Simulation summary

compound; space group; system; experimental value; method; calculated minimum direct band gap [eV]
zinc orthosilicate (Zn2SiO4); I4/mmm; -; Zn2SiO4 (willemite, R-3): band gap = 5.4 eV; HSE06@PBE; 3.768
ordered AlP0.5Sb0.5; R3m; (11-20) in-plane biaxial strain of -1.6%; -; PW91; 0.335
cuprite dicopper oxide; -; -; band gap = 2.0 eV (cuprite); PBEsol; 0.634
stishovite (silicon dioxide); P42/mnm; -1.2% strain applied along the [110] axis; unstrained SiO2 (P42/mnm): optical gap = 8.75 eV (single crystal, 290 K, optical absorption threshold); HSE06@PBE; 7.263